DFT-r2SCAN predicts that the (11-20) surface of InGaAsP (R3m) has a surface formation energy of 0.69 J/m². DFT-r2SCAN gives Sc$_3$Ni$_4$Ge$_2$Si$_2$ (Immm, orthorhombic) a theoretical density of 5.97 g/cc, a signed distance to the hull of all other phases (positive above) of -23 meV per atom, an E$_{coh}$ of 5.20 eV atom⁻¹ and an electronic DOS g(E$_F$) of 0.41 per eV per atom. DD-r²SCANH with spin-orbit coupling gives pyrochlore Lu$_2$Sn$_2$O$_7$ a calculated energy gap of 5.51 eV. Boltzmann equation in r²SCAN predicts that sellaite (MgF$_2$) has a coherence fraction κ$_C$/(κ$_P$ + κ$_C$) at 300 K from r2SCAN BTE calculations of 2.00 %, a highest-to-lowest directional ratio of lattice thermal conductivity κ$_l$ at 300 K obtained by solving the BTE with r2SCAN force constants of 1.60, a lattice thermal conductivity along the least conductive direction at 300 K (BTE, r2SCAN) of 18.68 W/(m·K), an average phonon linewidth-to-frequency ratio at 300 K from the Boltzmann transport equation with r2SCAN of 1.20 % and an avg. lattice thermal conductivity (LTC) at 300 K with the r2SCAN meta-GGA of 22.39 W/(m·K). When it is measured, the thermal conductivity is 15 W/(m K) (293 K). DFT-r2SCAN predicts that UTi$_3$Tc$_4$ intermetallic (Pmmm, orthorhombic) has a maximum local moment m$_{max}$ of 0.66 μ_B, a μ_0M_s of 0.00 T, an absolute spin polarisation at the Fermi level of 0.00 % and a min(E$_{non}$-FM) − E$_{FM}$ of -4 meV per magnetic atom. r²SCAN+rVV10 gives K$_2$PdSe$_2$ (potassium palladium selenide) (Immm, orthorhombic) a shear modulus of 18 GPa and a modulus of elasticity of 45 GPa. perturbation theory (r²SCAN) predicts that La2GeCl2 (P-3m1) has an ion-clamped dielectric constant passed to AMSET of 9.8. a fit to the RPA's screening (on r²SCAN's bands) gives K$_2$As$_2$P (Fmmm, orthorhombic) a screening parameter μ of 1.13 Å⁻¹. DFT-r2SCAN gives Cs$_2$ZnI$_4$ (cesium zinc iodide) (Pnma, orthorhombic) a formation enthalpy of -1.37 eV atom⁻¹. DFT-r2SCAN gives ZnCl2 (I-42d) a formation enthalpy of -1.38 eV atom⁻¹. Measurements on ZnCl2 (I-42d) find a formation enthalpy of -415.3 kJ/mol (α, 298 K). isotropic Eliashberg theory in r²SCAN predicts that Dy$_2$BC (C2/m, monoclinic) has a superconducting critical temperature T$_c$ (isotropic Migdal–Eliashberg, r2SCAN, with any spin–orbit coupling correction) of 0.2 K. Boltzmann equation in the hybrid HSE06 predicts that LiFeMoO$_4$Cl (P2$_1$/m, monoclinic) has a mean phonon Γ/ω (HSE06, 300 K) of 18.2 %. the RPA on formation and cohesion (on r²SCAN's orbitals) gives ScInN$_2$ (scandium indium nitride) (Pna2$_1$, orthorhombic) (remark: from fcc In) a ΔE$_f$^RPA of -0.89 eV atom⁻¹. r²SCAN with the coupling to phonons predicts that Y$_3$MgO (yttrium magnesium oxide) (Pm$\bar{3}$m, cubic) has an electronic heat capacity coefficient calculated with r2SCAN, after any correction for spin-orbit interaction of 6.21 mJ/(mol K²). DFT-r2SCAN gives MoCoB (molybdenum cobalt boride) (Pnma, orthorhombic) a magnetic moment per atom of 0.00 μB per atom. DFT-r2SCAN predicts that the (01$\bar{1}$5) face of Cd$_2$SeS (R3m, rhombohedral) (remark: may be polar) has a surface formation energy of 0.57 J/m². DFT-r2SCAN predicts that InO(OH) (Pmn2$_1$, orthorhombic) has a lattice thermal conductivity along the most conductive direction at 300 K (BTE, r2SCAN) of 22.47 W/(m·K). DFT-r2SCAN predicts that the (10-11) surface of Ta3GaC2 (P63/mmc) has a surface formation energy of 2.39 J/m². r²SCAN+rVV10 gives the (103) face of Fe$_2$GeSi (P4/mmm, tetragonal) (no spin) a vacuum work function of 4.82 eV. DFT-r2SCAN gives ZnBe3Se4 (P-43m) a theoretical density of 4.56 g/cc, a signed distance to the hull of all other phases (positive above) of 24 meV per atom and an E$_{coh}$ of 3.77 eV atom⁻¹. HSE06+D3 gives alpha-Tb$_2$S$_3$ a formation enthalpy of -2.46 eV atom⁻¹. DFT-r2SCAN predicts that Ag$_2$InGaS$_4$ (silver indium gallium sulfide) (I$\bar{4}$, tetragonal) has a lattice thermal conductivity along the a axis at 300 K from the Boltzmann transport equation with r2SCAN of 0.84 W/(m·K), a phonon thermal conductivity along b at 300 K from r²SCAN Boltzmann transport calculations of 0.84 W/(m·K), a c-axis lattice thermal conductivity at 300 K from the Boltzmann transport equation with r2SCAN of 0.73 W/(m·K), a cutoff MFP giving half of the total lattice thermal conductivity at 300 K by the BTE with the r2SCAN meta-GGA of 15.3 nm, an isotopically pure average lattice thermal conductivity at 300 K (r2SCAN, BTE) of 0.81 W/(m·K) and a 4-phonon to total scattering rate ratio for heat-carrying modes (phonon BTE, r2SCAN, 300 K) of 35.4 %. DFT-r2SCAN gives Ag$_3$ZnIn intermetallic (P$\bar{1}$, triclinic) an atomic volume of 17.7 Å³/atom. DFT-r2SCAN predicts that zinc blende CaS has a bulk modulus K of 42 GPa. As measured, CaS (Fm-3m) has a bulk modulus of 64 GPa (high-pressure equation of state).